DFT results

CdPtSi in Pnma by DFT-LDA (remark: doubtful: it includes the strain energy of another functional's geometry) => ΔEf -0.41 eV atom⁻¹
rhombohedral barium bismuthate, point defect Ta_Ba, 1 out of 8 by HSE => calculated largest eigenvalue gap in the neighborhood of the Fermi level 0.543 eV, calculated highest occupied to lowest unoccupied eigenvalue gap 0.000 eV
YHBrI in P63mc, free-standing 2D crystal, 3-layer slab by rVV10 => cleavage energy Ecl 0.31 J/m^2
A15 V3Pd, point defect Cd_Pd, 1 out of 8 by HSE => substitution energy 2.06 eV
Mn3Pt in Pm-3m by HSE => calculated band gap 0.00 eV [experiment: Mn3Pt (cubic L1_2, Pm-3m): band gap = 0 eV (metallic, no gap)]
Cu4PdO8 in F-43m by MACE-MPA-0 (machine-learned potential) => G_VRH 11.74 GPa, E_VRH 34.08 GPa, elastic stiffness constant C11 121.1 GPa, elastic stiffness constant C12 115.8 GPa, elastic stiffness constant C44 27.72 GPa, Γ-point frequency of the computational cell's topmost phonon branch 523.2 cm⁻¹
PdPtGe in P31m, Ga substituting for Ge (next to 6 Pd and 3 Pt), 1 in 9 by PET-OMat-S (machine-learned potential) => substitution energy -0.32 eV
Ba2SrSeO6 in Fm-3m by HSE => calculated largest eigenvalue gap in the neighborhood of the Fermi level 4.767 eV, calculated highest occupied to lowest unoccupied eigenvalue gap 4.767 eV
aluminum oxychloride, neutral point defect Vac_O in a sheet, vs. pure elements, 24 atoms/cell by HSE (remark: doubtful: it includes the strain energy of another functional's geometry) => formation energy E_f 6.74 eV
Ru5Ni3 in P-6m2 by GAM (remark: doubtful: it includes the strain energy of another functional's geometry) => ΔEf 0.14 eV atom⁻¹
LaFe2AlO6 in Imm2 by CHGNet 0.3.0 (machine-learned potential) => bulk modulus B0 156 GPa
WGeSi in I4mm, neutral point defect O_i, supercell of 36 atoms by r²SCAN => maximum atomic displacement in the host lattice 0.378 Å